DFT results

Calculations on rhombohedral Cd2CuO6Zn3 (space group R3, no. 146) with r²SCAN yield a density of 6.145 g/cm³, a mean distance to the nearest neighbour of 1.998 Å, a lattice constant a of 5.753 Å, a lattice constant c of 16.42 Å and a mean distance from the Cu site to its 4 nearest neighbours of 1.957 Å.
With vdW-DF3-opt2, we obtain for tetragonal Cl4CsH2Rb (space group I422, no. 97) (remark: without LO-TO splitting) a highest zone-center phonon of 887 cm⁻¹.
Calculations on hexagonal MgO2Zn (space group P-6m2, no. 187) (at 2 gigapascals) with PBEsol on HSE06 bands with spin–orbit coupling yield an electron mobility at 300 K (mean over directions) of 237.6 cm²/(V s), an electron mobility at 300 K (in the basal plane) of 249.8 cm²/(V s) and an electron mobility at 300 K (along c) of 213.2 cm²/(V s).
With r²SCAN, we obtain for MgSn2ZnSe4 (space group P-42m) (remark: without LO-TO splitting) a highest zone-center phonon of 251 cm⁻¹.
Calculations on Be4IrAl (space group F-43m) with SevenNet-0+D3(BJ) (machine-learned potential) yield a longitudinal speed of sound in a polycrystal of 6.229 km/s, a transverse speed of sound in a polycrystal of 3.250 km/s and an elastic Debye temperature of 515.2 K.
Calculations on tetragonal AlCuV (space group I4mm, no. 107) with HSE03+SOC yield a calculated band gap of 0.00 eV.
With SCAN, we obtain for Zr3Ti2Ag (space group P4/mmm) a calculated band gap of 0.00 eV.
Calculations on hexagonal GaPtTi (space group P63/mmc, no. 194) with MACE-MPA-0 (machine-learned potential) yield a lowest optical phonon at the zone centre (negative if imaginary) of 75.48 cm⁻¹.
Calculations on trigonal Ca2O3Sr (space group P-3m1, no. 164) with PET-OMAD-S (machine-learned potential) yield an elastic constant C44 of 73.13 GPa, a Poisson's ratio (Hill average) of 0.223, a longitudinal speed of sound in a polycrystal of 6.918 km/s, a transverse speed of sound in a polycrystal of 4.132 km/s and an elastic Debye temperature of 557.2 K.
Calculations on rhombohedral As3In4N (space group R3m, no. 160) ((0001) plane strained biaxially by -0.8%) with PET-OMat-S (machine-learned potential) yield a volume of 25.7 Å³ per atom.
Calculations on M'-type O4TaY ((100) plane strained biaxially by -2%) with r²SCAN yield a lowest optical phonon at the zone centre (negative if imaginary) of 125.7 cm⁻¹, a mean electronic relative permittivity of 4.352 and a long-wavelength refractive index (mean over directions) of 2.086.
With PET-OMat-S (machine-learned potential), we obtain for tetragonal Br4Rb2Te (space group I4/mmm, no. 139) an elastic constant C44 of 2.88 GPa, a Poisson's ratio (Hill average) of 0.289, a longitudinal speed of sound in a polycrystal of 1.945 km/s, a transverse speed of sound in a polycrystal of 1.060 km/s and an elastic Debye temperature of 100.9 K.
Calculations on LaMn2Ga2 (space group I4/mmm) with PET-OMat-S (machine-learned potential) (remark: not the ground state) yield a shear modulus (Hill average) of 27.60 GPa, a Young's modulus (Hill average) of 69.03 GPa, an elastic constant C11 of 61.89 GPa, an elastic constant C12 of 24.57 GPa, an elastic constant C13 of 46.85 GPa and an elastic constant C33 of 84.16 GPa.
Experimentally, unstrained Ba2CaO6W (I4/m) has a volume of 14.81 Å³/atom (diffraction). With PET-OMat-S (machine-learned potential), we obtain for monoclinic Ba2CaO6W (space group C2/m, no. 12) (ε_[001] = -1%, uniaxial) a volume of 15.4 Å³ per atom.
With r²SCAN, we obtain for Ag2Pb2S3 (space group C2/m) a hole mass (harmonic mean over directions) of 0.512 m_e.
With r²SCAN, we obtain for orthorhombic O6Pb2ScTa (space group Amm2, no. 38) a lattice constant a of 8.105 Å, a lattice constant b of 5.800 Å, a lattice constant c of 5.880 Å, a density of 8.846 g/cm³ and a mean distance to the nearest neighbour of 2.038 Å.
Calculations on trigonal Ca2Sb2Sr (space group P-3m1, no. 164) with r²SCAN yield a density of 3.726 g/cm³, a mean distance to the nearest neighbour of 3.194 Å, a lattice constant a of 5.141 Å, a lattice constant c of 8.010 Å and a mean distance from the Sb site to its 7 nearest neighbours of 3.311 Å.
Calculations on tetragonal Cs4CuKO2Te (space group P4/mmm, no. 123) (in the Cs4KCuO2Se lattice) with r²SCAN (remark: without LO-TO splitting) yield a highest zone-center phonon of 626 cm⁻¹.
With r²SCAN, we obtain for tetragonal CaMnRhSi2 (space group I-4m2, no. 119) a density of states within about 0.2 eV of the Fermi level of 0.359 states/eV per atom, a spin polarisation near the Fermi level of 17.32 % and a largest spin moment on one atom of 3.130 μB.
Calculations on tetragonal As3Ga6P2Sb (space group P-4m2, no. 115) ((001) plane strained biaxially by +2%) with HSE06 yield a volume of 23.5 Å³ per atom.
With GLLB-SC, we obtain for monoclinic BiScSe3 (space group P21/m, no. 11) a calculated band gap of 1.97 eV.
With PBEsol, we obtain for rhombohedral AlAs2Ga4P3 (space group R3m, no. 160) ((10-10) plane strained biaxially by -1.5%) an energy relative to the unstrained cell of 5.004 meV/atom and a mean in-plane stress, positive in tension of -2.569 GPa.
With vdW-DF2, we obtain for trigonal LuO6SbZr (space group P312, no. 149) a lowest optical phonon at the zone centre (negative if imaginary) of 83.69 cm⁻¹.
Calculations on orthorhombic Al2As3Ga2P (space group Fmm2, no. 42) ((001) plane strained biaxially by +1.5%) with PET-OMat-S (machine-learned potential) yield a volume of 23.3 Å³ per atom.